Computed values

BiSb3Se3Te3 (No. 8) | PET-MAD-S 1.6+D3(BJ) (machine-learned potential) | volume per atom 30.4 Å³/atom
GeSi2C2 (R3m), In substituting for Si (next to 3 C), 8.33% In | PBEsol | a-axis lattice constant 3.257 angstrom | length of lattice vector c 41.81 angstrom | ⟨d_NN⟩ (dopant site, 3-fold coordination) 2.202 angstrom | relative variation of the volume per atom 3.519 %
MoSi2-type FeAl2 (No. 139) | MACE-MPA-0 (machine-learned potential) | volume per atom 12.4 Å³/atom
SnGeO4 (P-421m), (001) surface, 6.1 Å film | AM05 (remark: doubtful: it includes the strain energy of another functional's geometry) | specific surface energy 1.03 J/m2
Ga2AsSb, (11-20)-oriented film, ≈8-Å-thick layer, film plane {110} in the underlying cubic frame, outermost As exchanged for P | r2SCAN | electron affinity (EA) 3.92 eV
Al5PAs4 (No. 8), neutral phosphorus-on-arsenic antisite defect (site 4 of 4), supercell size: 30 atoms | HSE06@PBE | theoretical largest spacing between adjacent energy levels near the Fermi level 2.103 eV | theoretical energy of the lowest unoccupied state relative to the highest occupied state 2.103 eV
GeSiO4(001) slab (No. 4), film 14.0 angstroms in thickness | LDA | theoretical energy gap 2.57 eV
stishovite (SiO2) (No. 136) | SevenNet-0 (machine-learned potential) | volume per atom 8.0 Å³/atom; vs experiment: volume 7.77 Å³/atom (diffraction)